Q: What does PET-OMAD-S+D3(BJ) (machine-learned potential) give for an isolated sheet of Hf2S5Se3Zr2?
A: The mixing energy relative to isostructural HfZrSe4 and HfZrS4 sheets is 0.232 meV atom⁻¹.

Q: What does DFT (PBEsol) give for orthorhombic C2SiW [Pmn21]?
A: The a is 3.082 Å, the b is 6.630 Å, the cell parameter along the c axis is 4.487 Å, the ρ is 8.547 g/cc, the ⟨d_NN⟩ is 1.907 Å and the minimum interatomic distance is 1.874 Å.

Q: What does DFT (PBEsol) give for Ge_P in orthorhombic Ag5Cl2PS4 [Amm2] (1/4 substitution)?
A: The ΔE_sub is 0.42 eV.

Q: What does DFT-LDA give for Ti_Sn (q = 0) in monoclinic SnTe4Ti [P2/m] (24-atom supercell)?
A: The DOS near E_F (about ±0.4 eV) is 0.545 states/eV per atom.

Task: estimate the BLYP result for Fe2NiPt5 [I4/mmm].
Answer: magnetization M 1.11 μB/atom

Task: estimate the PBE+D3(BJ) result for an isolated sheet of monoclinic Cl2GeP2Zn2 [C2] (2 ML) (remark: doubtful).
Answer: ionization potential 4.05 eV

Q: What does SevenNet-0 (machine-learned potential) give for the (001) face of monoclinic HfO4Ti [P21] (5.1 Å slab)?
A: The specific surface energy is 1.99 J/m².

Q: What does r2SCAN meta-GGA give for cubic Al7AuSc8 [Fd-3m] (large pair separation) (remark: doubtful)?
A: The pair binding energy (negative = bound) is 0.112 eV.

Q: What does DFT (PBE) give for kieserite-type H2O5SeZn?
A: The ρ is 3.688 g/cc, the ⟨d_NN⟩ is 1.494 Å, the a is 7.045 Å, the b is 8.243 Å, the cell parameter along the c axis is 7.768 Å and the angle β between the conventional lattice vectors a and c is 115.4 deg.

Task: estimate the DFT (PBEsol) result for zincblende CdS.
Answer: ΔE_f -0.64 eV/atom
As measured, CdS (F-43m) has a formation enthalpy of -147.6 kJ/mol (powder, 298 K, oxide melt drop solution calorimetry).

Task: estimate the HSE06@PBE result for the (10-10) face of WZ InP (3.6 Å slab).
Answer: electron affinity 3.39 eV
In experiments on InP (zincblende, F-43m), the electron affinity is 4.35 eV (300 K).

Task: estimate the HSE06@PBE result for the (11-20) face of B4 OZn (9.9 Å slab).
Answer: ionization potential 7.60 eV
Experiment gives OZn (P63mc) an ionisation energy of 7.4 eV.

Task: estimate the SCAN result for the (110) face of zincblende AsGa [F-43m] (16.0 Å slab).
Answer: ionization potential 5.07 eV
Experimentally, it has an ionisation energy of 5.5 eV (zinc blende, single crystal, (110) face, cleaved in UHV).

Task: estimate the r2SCAN meta-GGA result for the (110) face of Nowotny–Juza AsLiMg (6.6 Å slab).
Answer: electron affinity 3.08 eV

Task: estimate the DFT (PBEsol) result for In3GaP4 [P-43m].
Answer: ρ 4.657 g/cc, ⟨d_NN⟩ 2.443 Å, a 5.767 Å, average bond length from Ga to its 4 closest atoms 2.387 Å and average bond length from In to its 4 closest atoms 2.536 Å

Q: What does revPBE give for cubic As3PSn4 [Pm-3m]?
A: The DOS near E_F (about ±0.4 eV) is 0.349 states/eV per atom.